trigonal cadmium zinc selenide (CdZn$_{2}$Se$_{3}$) (P3m1); LDA; incompressibility: 65 GPa
orthorhombic TiGeSi$_{2}$O$_{8}$ (Immm); rigid-ion Morse (force field); incompressibility: 281 GPa
Sn (Pm-3m); RPBE+D3; incompressibility: 49 GPa [expt.: Sn (β, I41/amd): bulk modulus = 58.2 GPa (293 K)]
NbMo (Pm-3m); MS2; incompressibility: 226 GPa
cubic scandium gallium nitride (Sc$_{3}$GaN$_{4}$) (Pm-3m), with the lattice vectors of Sc$_{3}$InN$_{4}$; PET-OMAD-S (machine-learned potential); incompressibility: 156 GPa
VB2 (P63/mmc); PBEsol; incompressibility: 278 GPa [expt.: VB2 (P6/mmm): bulk modulus = 262 GPa (high-pressure X-ray diffraction)]
monoclinic scandium indium gallium nitride (Sc$_{4}$In$_{3}$GaN$_{8}$) (Pm); MACE-MPA-0 (machine-learned potential); incompressibility: 174 GPa
Ruddlesden-Popper Ba$_{2}$PbO$_{4}$ (I4/mmm); PBE; incompressibility: 85 GPa
tetragonal intermetallic TaCo$_{2}$Al (P4/mmm); SevenNet-l3i5 (machine-learned potential) (remark: doubtful: it relaxed to a cell whose proportions differ from the given one's by over 8%); incompressibility: 229 GPa
RuIr2NbO8 (Cmm2); SevenNet-l3i5 (machine-learned potential); incompressibility: 226 GPa
hexagonal Ni$_{6}$BAs$_{2}$ (P-62m); MACE-MPA-0 (machine-learned potential); incompressibility: 180 GPa
CdZn2Te3 (P3m1); r2SCAN+D3(BJ); incompressibility: 48 GPa